Simulation summary

According to HSE06 hybrid DFT, C13H10N2O6S (P-1, triclinic) has a calculated band gap of 2.83 eV. According to r2SCAN meta-GGA, Na3AlB4O9 (P21/m, monoclinic) has a calculated band gap of 5.62 eV. According to HSE06 hybrid DFT, Na2OsO5(O2) (P21, monoclinic) has a calculated band gap of 2.98 eV. According to r2SCAN meta-GGA, BaAgGa2Sn (Imm2) has a calculated band gap of 0.00 eV. According to r2SCAN meta-GGA, K4MgF5 (I4/m) has a calculated band gap of 0.00 eV. At the HSE06 hybrid DFT level, Ba7Nb4MoO20 (P3m1, trigonal) shows a calculated band gap of 4.04 eV. According to r2SCAN+rVV10, K2CaThTe4 (P2/m) has a calculated band gap of 1.67 eV. At the HSE06 hybrid DFT level, Rb6BaI8 (Fm-3m) shows a calculated band gap of 5.05 eV. At the HSE06 hybrid DFT level, PbTcI6 (C2/m, monoclinic) shows a calculated band gap of 1.57 eV. According to HSE06 hybrid DFT, CaFe2(PO4)2(OH) (Pbam, orthorhombic) has a calculated band gap of 1.11 eV. According to HSE06 hybrid DFT, NaPaF5 (C2/c, monoclinic) has a calculated band gap of 3.51 eV. According to GW (G0W0@r2SCAN), LuTa3O9 (P21/m, monoclinic) has a calculated band gap of 5.30 eV. At the r2SCAN meta-GGA level, Sr2Zn4InSi3 (P-4m2, tetragonal) shows a calculated band gap of 0.00 eV. At the r2SCAN+rVV10 level, Ca3RuBr3 (P21/m, monoclinic) shows a calculated band gap of 0.00 eV. Measurements on U3O8 (Amm2) find a band gap of 1.89 eV (film, UV-vis spectroscopy). At the HSE06 hybrid DFT level, U3O8 (Ama2) shows a calculated band gap of 2.86 eV. At the HSE06 hybrid DFT level, K3GaF6 (P21/c, monoclinic) shows a calculated band gap of 8.50 eV. At the r2SCAN meta-GGA level, Tb6PuO12 (R-3, rhombohedral) (remark: 4f levels left out) shows a calculated band gap of 0.74 eV. Experimentally, Ni (Fm-3m) has a band gap of 0 eV (a metal, no gap). According to r2SCAN meta-GGA, face-centered cubic Ni has a calculated band gap of 0.00 eV. At the HSE06 hybrid DFT level, HgVS2 (Pmc21, orthorhombic) shows a calculated band gap of 0.00 eV. At the HSE06 hybrid DFT level, Mn(SO4)(OH)·2H2O (P21/c) shows a calculated band gap of 2.49 eV. At the r2SCAN meta-GGA level, NiSi64 (R-3m) shows a calculated band gap of 0.53 eV. At the HSE06 hybrid DFT level, CdNpCl6 (C2/m, monoclinic) shows a calculated band gap of 3.44 eV. At the HSE06 hybrid DFT level, ZnCoIrO6 (P-31c, trigonal) shows a calculated band gap of 0.27 eV. According to HSE06 hybrid DFT, KCo4(PO4)3 (Pnnm, orthorhombic) has a calculated band gap of 4.33 eV.